Computed values

* HfZr5N5 (C2/m, #12), boron at an interstitial site (B_i): DFT-r2SCAN interstitial boron binding energy 1.52 eV, partial atomic volume of a single added B atom 4.5 Å3, change in total magnetic moment of the cell on adding one B atom 0.00 μB
* VMnCo4Si2 (R-3m, #166): DFT-r2SCAN bulk modulus B0 232 GPa
* Li4FeNbW2O12 (P1): DFT-HSE06 theoretical energy gap including spin-orbit interaction 3.68 eV
* MgSb2Te4 (R-3m): HSE06 with spin-orbit coupling HSE06 direct–fundamental gap difference including SOC 0.00 eV, decrease in the HSE06 bandgap on including SOC 0.31 eV
* Pt2Te (P63/mmc, #194), hydrogen at an interstitial site (H_i): DFT-r2SCAN interstitial hydrogen binding energy -0.22 eV, partial atomic volume of a single added H atom 5.0 Å3, change in total magnetic moment of the cell on adding one H atom 0.00 μB
* PbMn2F6 (Pnma, #62): r²SCAN+U rigidity modulus 24 GPa, Young's modulus (Y) 64 GPa
* Ca3Hg2Se5 (I-4m2, #119): HSE06 with spin-orbit coupling where it matters, at 300 K m*_DOS,h (HSE06) 1.55 m_e
* Mg14FeSnSi8O32 (P-1, #2): r²SCANh theoretical energy gap including spin-orbit interaction 2.92 eV, D_calc 3.51 g/cc, formation energy with respect to competing phases 55 meV atom⁻¹
* MgTiAu2(331) surface (Fm-3m, #225): DFT-r2SCAN surface formation energy 1.31 J/m²
* La8V7TcO32 (P1): DFT-HSE06 D_calc 5.14 g/cc, formation energy with respect to competing phases 30 meV atom⁻¹
* PrInO3 (P63cm): the study of doping limits (r²SCAN, against HSE06's band edges) E_CBM − E_pin for n-type doping -0.71 eV, Fermi-level limit for hole doping, measured upward from the top of the valence band 0.93 eV, min(n-type doping limit below CBM, p-type doping limit above VBM) -0.71 eV
* WTe7S16 (R-3m, #166): HSE06+D3 D_calc 4.80 g/cc, formation energy with respect to competing phases 193 meV atom⁻¹
* Hf15TiO32 (Im-3m, #229): DFT-r2SCAN total magnetic moment per atom 0.00 μB/atom
* Ti2Ni (Fd-3m, #227): DFT (LDA) E_f -0.29 eV/atom [experimental value: formation enthalpy = -0.262 eV per atom (give or take 0.018, by solution calorimetry)]
* La3CuSiS7 (P63): the study of doping limits (r²SCAN+rVV10, against HSE06's band edges) E_CBM − E_pin for n-type doping 0.33 eV, Fermi-level limit for hole doping, measured upward from the top of the valence band -0.02 eV
* YAgW2O8 (C2/m): r²SCAN+rVV10, with faces that a learned potential relaxed and DFT didn't formation energy of a 5 nm nanoparticle from MLIP-relaxed slabs (no DFT relaxation) -2.428 eV/atom
* Hf3Cu2(101) surface (P42/mnm, #136): r²SCAN+rVV10 surface formation energy 2.00 J/m²
* GaAlSe3(100) surface (Cc, #9): DFT-r2SCAN (remark: may be polar) surface formation energy 0.46 J/m²
* thortveitite-type cadmium pyrovanadate: a search for hops corrected in HSE06 (with a learned potential, which alone relaxed some or all structures) HSE06 diffusion barrier for interstitial copper along the most favourable path 0.299 eV
* barium orthoplumbate (Pbam, #55): DD-r²SCANH with spin-orbit coupling theoretical electronic band gap 3.27 eV [experimental value: Ba2PbO4 (I4/mmm): band gap = 1.45 eV (powder, diffuse reflectance)]
* NbPt2Zn (I4/mmm, #139): DFT-r2SCAN D_calc 14.82 g/cc, formation energy with respect to competing phases 118 meV atom⁻¹, cohesive energy 5.40 eV/atom, density of states at the Fermi level 0.50 per eV per atom
* lanthanum oxysulphate (C2/c, #15): an estimate of Ce³⁺'s light (PBEsol ΔSCF and a learned potential's force constants, scaled to measurement) estimated Eem (Ce³⁺, 5d→4f) 3.65 eV
* VP2O7 (C2/c): r²SCAN+U E_f -2.44 eV/atom
* CaNi4Si (Cmmm): DFT-r2SCAN rigidity modulus 72 GPa, Young's modulus (Y) 186 GPa